{"compound": "PtMo2TaSe8", "space_group": "P2/m", "method": "GFN1-xTB (tight binding)", "volume [Å³/atom]": 18.6}
{"compound": "uranium dialuminide", "space_group": "Fd-3m", "system": "ε_[001] = +2.4%, uniaxial", "method": "HSE06", "remark": "doubtful", "volume [Å³/atom]": 19.7}
{"compound": "TlLi2AsS4", "space_group": "I-42m", "system": "under biaxial strain of +1.5% in the (100) plane", "method": "PET-OMat-S (machine-learned potential)", "volume [Å³/atom]": 23.7}
{"compound": "B3P2As", "space_group": "Pmm2", "system": "at 16 GPa", "method": "GFN1-xTB (tight binding)", "volume [Å³/atom]": 11.4}
{"compound": "In3Ag2Co2Sb3", "space_group": "P3m1", "system": "at 2 GPa", "method": "r2SCAN+SOC", "volume [Å³/atom]": 20.7}
{"compound": "Ca4SnGeSe6", "space_group": "C2/m", "method": "HSE06", "volume [Å³/atom]": 26.0}
{"compound": "ordered Zr0.75Ti0.25Se2", "space_group": "Cmmm", "method": "HSE06", "volume [Å³/atom]": 25.5}
{"compound": "BiCuCo", "space_group": "F-43m", "method": "optPBE-vdW", "volume [Å³/atom]": 19.5}
{"compound": "n = 2 Ruddlesden–Popper Ti2Sr3O7", "observed": "volume 12.92 Å³/atom (diffraction)", "method": "PBEsol", "volume [Å³/atom]": 12.8}
{"compound": "PbHg2Te3", "space_group": "P-3m1", "system": "at 1 GPa", "method": "SevenNet-l3i5 (machine-learned potential)", "volume [Å³/atom]": 30.4}
{"compound": "Ti3Se4Te2", "space_group": "C2/m", "method": "rev-vdW-DF2", "volume [Å³/atom]": 23.3}
{"compound": "Mn2FeCo4Ni5", "space_group": "Pmm2", "system": "+1.5% biaxial strain in the (001) plane", "method": "MACE-MPA-0 (machine-learned potential)", "volume [Å³/atom]": 11.5}